beta-cristobalite SiO2 (space group I-42d, #122), biaxial ε_∥ = +0.5%, (001) plane by PET-OMAD-S (machine-learned potential) => atomic volume 15 Å³ per atom [lab value: unstrained SiO2 (P3221): volume 12.54 Å³/atom (diffraction)]
ZnMg3S4 (space group C2/m, #12), biaxial ε_∥ = +1.2%, (010) plane by r2SCAN meta-GGA => calculated bandgap energy 2.1 eV
Hf2S2SeTe (space group Pm, #6), -1.5% strain along [010], no Poisson relaxation by PBE+D3(BJ) => calculated bandgap energy 0.0 eV
Pb2ScPS6 (space group Fm-3m, #225), at 8 GPa by vdW-DF2 => atomic volume 21 Å³ per atom
GeSn2N4 (space group P21/m), +2% uniaxial strain along [001] by DFT (PBEsol) => strain energy E_s 2.132 meV/atom, stress along the uniaxial loading direction (positive for tension) 2.337 GPa
CuO (space group P4_2/mmc, #131), under uniaxial strain of +1% in the [110] direction by DFT (PBEsol) => density of electronic states g(E) within roughly 0.2 eV on either side of the Fermi level 0.559 states/eV per atom, average Fermi velocity 2.968 10⁵ m/s
SiSn (space group R3m) by rSCAN (remark: doubtful: it includes the strain energy of another functional's geometry) => heat of formation 0.2 eV per atom
TaSn4S9Se (space group P3m1) by DFT (PBE) => calculated bandgap energy 0.0 eV